Ba2SrIn2AsP3 (Cm) by DFT-HSE06 => theoretical band-gap energy 0.90 eV
Ti₂PtAu (Cmmm) by HISS => theoretical band-gap energy 0.00 eV
FePtRhGe (F-43m) by LDA (VWN) => theoretical band-gap energy 0.00 eV
PtNiSi2 (Pmc21), on the lattice of CoNiSi2 by DFT-HSE06 => theoretical band-gap energy 0.00 eV
Hf2CuIr (Fm-3m) by WC => theoretical band-gap energy 0.00 eV
Ge₈SiC (Imm2) by r²SCAN+D3(BJ)-ATM => theoretical band-gap energy 0.00 eV
YSc2Ga2N5 (R-3m) by r²SCAN+D3(BJ) => theoretical band-gap energy 1.34 eV
NbPt4 (I4/m) by HSEsol => theoretical band-gap energy 0.00 eV
Sb₂O₃ (Pccn) by DD-r²SCANH => theoretical band-gap energy 3.91 eV [experimental value: optical gap 3.32 eV (taking the transition as direct, at an unstated temperature, by diffuse reflectance, on a powder)]
CuAlS2 (P63/mmc) by GW (G₀W₀@LDA) => theoretical band-gap energy 2.41 eV [experimental value: CuAlS2 (I-42d): band gap 3.49 eV (300 K, optical)]
YRuAl2 (Cmcm), on the lattice of YCoAl2 by HSE12s => theoretical band-gap energy 0.00 eV
Ba₂AlNbO₆ (Fm-3m), using the Ba₂AlBiO₆ cell parameters by HSEsol => theoretical band-gap energy 4.53 eV
ScSbSe (P4/nmm), +4.5% uniaxial strain parallel to [001] by HISS+SOC => theoretical band-gap energy 0.00 eV
SrCd4Se2S3 (Immm) by HISS => theoretical band-gap energy 1.58 eV
VSb₂ (I4/mcm), using the FeSb₂ cell parameters by r²SCAN+rVV10 => theoretical band-gap energy 0.00 eV
BaBe₂As₂ (I4/mmm), using the BaBe₂P₂ cell parameters by SCAN => theoretical band-gap energy 0.16 eV
chalcopyrite CuGaSe2 (I-42d), +0.8% uniaxial strain along [100] by DFT-HSE06 => theoretical band-gap energy 1.35 eV [experimental value: unstrained CuGaSe2 (chalcopyrite, I-42d): band gap 1.68 eV]
SrMg₃O₄ (Cmmm) by vdW-DF-cx => theoretical band-gap energy 3.17 eV
Sr₂AlO₃H (I4mm), (110) plane strained biaxially by +3%, remaining dimensions unchanged by MN12-L => theoretical band-gap energy 4.00 eV
Ca₄PCl₅ (C2/m) by DFT-HSE06 => theoretical band-gap energy 2.84 eV
CuHg2GaTeS3 (P1) by GAM (remark: doubtful: the gap is so narrow that the bands may be crossed or inverted) => theoretical band-gap energy 0.13 eV
ZnAt₂ (P4₂/nmc) by HLE17 => theoretical band-gap energy 2.14 eV
TlNaCu₂Se₂ (P-3m1), using the KNaCu₂Se₂ cell parameters by WC => theoretical band-gap energy 0.23 eV
K2Na2OSe (P4mm), +1.6% biaxial strain in the (100) plane, other dimensions held by r²SCAN+D4 => theoretical band-gap energy 2.23 eV
Ir₄As₄Te₃Se (R3) by DFT-HSE06 => theoretical band-gap energy 1.52 eV
CdCN₂ (I-42d) by GAM => theoretical band-gap energy 2.50 eV
TiAs₂S₆ (R3), ε_biax = -1.5% in the (0001) plane by r²SCAN+D3(BJ) => theoretical band-gap energy 1.30 eV
ScRuZn₂ (I4/mmm), using the YRuZn₂ cell parameters by optB88-vdW => theoretical band-gap energy 0.00 eV
MgCdSe₂ (R3m) by DD-RSH-CAM => theoretical band-gap energy 2.73 eV
NiSi₂ (Fm-3m), ε_biax = -2.25% in the (110) plane by PBEsol+DMFT => theoretical band-gap energy 0.00 eV
GeSi5 (I-4m2), -1.6% uniaxial strain along [001] by DFT-HSE06 => theoretical band-gap energy 0.90 eV
CsAuTe₂Se (C2/c) by DFT (LDA) => theoretical band-gap energy 0.70 eV